Simulation summary

Calculations on CdI2-type TiTe2 with PBEsol yield a unit cell dimension a of 3.695 Å and a c-axis length of 6.444 Å. Experimentally, it has a = 3.77, c = 6.51 Å (CdI2 type (C6)).
With r²SCAN0, we obtain for rhombohedral perovskite LaAlO3 a unit cell dimension a of 5.338 Å and a c-axis length of 13.040 Å. When LaAlO3 (R-3c) is measured, a = 3.79 Å (rhombohedrally distorted perovskite, pseudo-cubic cell).
Calculations on tetragonal Cd1 I6 Tl4 in P4/mnc with r²SCAN yield a unit cell dimension a of 9.286 Å and a c-axis length of 9.840 Å. Experiment gives Cd1 I6 Tl4 (P4/mnc) a = 9.232, c = 9.601 Å (293 K, diffraction).
Calculations on hexagonal Li3 N1 in P6/mmm with PBE+D3 yield a unit cell dimension a of 3.554 Å and a c-axis length of 3.776 Å. Experimentally, it has a = 3.66, c = 3.89 Å (P6/mmm).
Calculations on rhombohedral SbI3 with rev-vdW-DF2 yield a unit cell dimension a of 7.437 Å and a c-axis length of 20.607 Å. As measured, it has a = 7.48 Å (BiI3 type).
With HSE06, we obtain for rock-salt TaC in Fm-3m a unit cell dimension a of 4.443 Å. When it is measured, a = 4.456 Å.
With revPBE, we obtain for hexagonal Ge3 Mo5 in P63/mcm a unit cell dimension a of 7.479 Å and a c-axis length of 5.162 Å.
Calculations on Er-211 (BaEr2CuO5) with r²SCAN+D4 yield a unit cell dimension a of 12.032 Å, a lattice constant b of 5.604 Å and a c-axis length of 7.055 Å. Experiment gives it a = 12.12, b = 5.613, c = 7.093 Å (diffraction, on the paper's own axes).
With r²SCAN, we obtain for Bi2Hg3S2Cl8 in C2/m a unit cell dimension a of 13.095 Å, a lattice constant b of 7.495 Å, a c-axis length of 9.387 Å and a β of 117.01 deg. Experiment gives it a = 12.938, b = 7.383, c = 9.261 Å (on the paper's own axes).
With vdW-DF2, we obtain for Sm4GaSbS9 in Aea2 a unit cell dimension a of 14.083 Å, a lattice constant b of 14.519 Å and a c-axis length of 14.720 Å. In the lab, it shows a = 13.64, b = 13.983, c = 14.166 Å (293 K, diffraction, on the paper's own axes).
With PBE, we obtain for CsTa3O6(SeO3)2 in P-3m1 a unit cell dimension a of 5.595 Å and a c-axis length of 11.003 Å. Experiment gives it a = 5.515, c = 10.571 Å (293 K, diffraction).
With HSEsol, we obtain for B2 ScCu in Pm-3m a unit cell dimension a of 3.228 Å. Experiment gives it a = 3.256 Å (CsCl type, 298 K).
Calculations on cubic N1 Nd1 in Fm-3m with LAK yield a unit cell dimension a of 5.207 Å. When it is measured, a = 5.15 Å (NaCl type).
With optB88-vdW, we obtain for orthorhombic I3 Pb1 Tl1 in Cmcm a unit cell dimension a of 4.650 Å, a lattice constant b of 15.028 Å and a c-axis length of 11.928 Å. In experiments on I3 Pb1 Tl1 (Cmcm), a = 4.625, b = 14.885, c = 11.857 Å (diffraction, on the paper's own axes).
Calculations on rock salt EuTe with PBE+D3 yield a unit cell dimension a of 6.421 Å. In experiments on it, a = 6.598 Å (rock salt, undoped, insulating).
Calculations on delafossite CuGaO2 with vdW-DF-cx yield a unit cell dimension a of 2.978 Å and a c-axis length of 17.216 Å. Measurements on it find a = 2.97, c = 17.17 Å (3-layer polytype, powder).
Calculations on cubic Na2 O4 W1 in Fd-3m with HSE06 yield a unit cell dimension a of 9.148 Å. Experimentally, Na2 O4 W1 (Fd-3m) has a = 9.122 Å (cubic spinel, ceramic, 300 K, powder XRD).
With AM05, we obtain for wolframite-type MgWO4 in P2/c a unit cell dimension a of 4.707 Å, a lattice constant b of 5.700 Å, a c-axis length of 4.929 Å and a β of 90.64 deg. Experimentally, it has a = 4.689, b = 5.675, c = 4.928 Å (wolframite, powder x-ray diffraction, on the paper's own axes).
Calculations on kesterite Cu2ZnGeS4 in I-4 with HSEsol yield a unit cell dimension a of 5.284 Å and a c-axis length of 10.456 Å. Experiment gives it a = 5.342, c = 10.51 Å (X-ray diffraction).
With optB88-vdW, we obtain for Tl2Hg3S4 in C2/c a unit cell dimension a of 11.781 Å, a lattice constant b of 6.790 Å, a c-axis length of 13.320 Å and a β of 114.75 deg.
With PBEsol, we obtain for rhombohedral F3 In1 in R-3c a unit cell dimension a of 5.418 Å and a c-axis length of 14.446 Å. Measurements on it find a = 5.419, c = 14.43 Å (VF3 type).
With PBE, we obtain for monoclinic HfO2 a unit cell dimension a of 5.159 Å, a lattice constant b of 5.212 Å, a c-axis length of 5.344 Å and a β of 99.67 deg. As measured, HfO2 (P21/c) has a = 5.116, b = 5.172, c = 5.295 Å (on the paper's own axes).
With vdW-DF2, we obtain for orthorhombic Bi1 Er1 O9 W2 in Pnma a unit cell dimension a of 32.742 Å, a lattice constant b of 5.787 Å and a c-axis length of 4.018 Å. Experimentally, Bi1 Er1 O9 W2 (Pnma) has a = 32.112, b = 5.64, c = 3.958 Å (293 K, diffraction, on the paper's own axes).
Calculations on romarchite (SnO) with r²SCAN+D3 yield a unit cell dimension a of 3.795 Å and a c-axis length of 4.787 Å. As measured, it has a = 3.802, c = 4.836 Å (litharge type (B10), 299 K).
With r²SCAN, we obtain for orthorhombic Ag2CrO4 a unit cell dimension a of 10.025 Å, a lattice constant b of 6.945 Å and a c-axis length of 5.507 Å. Experiment gives it a = 10.063, b = 7.029, c = 5.54 Å (on the paper's own axes).
With LAK, we obtain for goslarite (ZnSO4·7H2O) a unit cell dimension a of 6.726 Å, a lattice constant b of 11.793 Å and a c-axis length of 11.944 Å.
Calculations on cubic B6 Sr1 in Pm-3m with r²SCANh yield a unit cell dimension a of 4.185 Å. As measured, it has a = 4.2 Å (CaB6 type (D21)).
Calculations on Rb2In2(Te4O10)(TeO3)2 in P-1 with BLYP yield a unit cell dimension a of 5.949 Å, a lattice constant b of 7.934 Å, a c-axis length of 11.528 Å, a unit cell angle ∠(b, c) of 80.08 deg, a β of 89.67 deg and a lattice angle γ of 72.16 deg.
With PBEsol, we obtain for infinite-layer LaNiO2 a unit cell dimension a of 3.896 Å and a c-axis length of 3.345 Å. In experiments on it, a = 3.958, c = 3.363 Å (infinite-layer tetragonal, 300 K, powder XRD).
Calculations on Zr2Ga in I4/mcm with HSE06 yield a unit cell dimension a of 6.703 Å and a c-axis length of 5.439 Å. Experiment gives Zr2Ga (I4/mcm) a = 6.712, c = 5.443 Å (CuAl2 type).
Calculations on monoclinic K1 S4 Si1 Yb1 in P21 with BLYP yield a unit cell dimension a of 6.650 Å, a lattice constant b of 6.843 Å, a c-axis length of 8.806 Å and a β of 106.02 deg. Experiment gives it a = 6.316, b = 6.557, c = 8.571 Å (single crystal, 298 K, single-crystal X-ray diffraction, on the paper's own axes).
Calculations on delta-Er2S3 with HSE06 yield a unit cell dimension a of 10.077 Å, a lattice constant b of 3.981 Å, a c-axis length of 17.466 Å and a β of 98.64 deg.